First-principles data

r2SCAN0 gives α-Zn$_2$BaAs$_2$ (No. 62) a theoretical bandgap of 1.60 eV. Measurements on Zn2BaAs2 (tetragonal ThCr2Si2-type (beta), I4/mmm) find a band gap of 0.23 eV (ceramic, four-probe dc conductivity).

AM05 gives rock-salt ytterbium monosulfide (No. 225) a theoretical bandgap of 0.00 eV. Experimentally, it has a band gap of 1.3 eV.

HSE06 predicts that TlCl (Pm-3m) (on the r2SCAN+rVV10 structure) has a theoretical bandgap of 2.75 eV. When it is measured, the band gap is 3.2 eV (cubic).

HSE06+D3 predicts that alpha-NbO2 (I41/a) has a theoretical bandgap of 1.46 eV. In the lab, NbO2 (I41/a) shows a band gap of 0.88 eV.

HSEsol gives monoclinic WCaSr$_2$O$_6$ (No. 14) a theoretical bandgap of 4.69 eV. When it is measured, the optical gap is 3.6 eV (at room temperature, from the onset of optical absorption).

B3LYP gives zinc-blende InP (F-43m) (on the r2SCAN+rVV10 structure) a theoretical bandgap of 1.60 eV. In the lab, it shows a band gap of 1.35 eV (sphalerite, at Γ).

HSE06 gives orthorhombic CsScSe$_2$O$_6$ (No. 62) a theoretical bandgap of 5.88 eV. As measured, it has an optical gap of 5.2 eV (298 K, UV-vis diffuse reflectance).

r2SCANh predicts that tetragonal BiOCl (P4/nmm) (on the r2SCAN+rVV10 structure) has a theoretical bandgap of 3.63 eV. When it is measured, the band gap is 3.19 eV (indirect).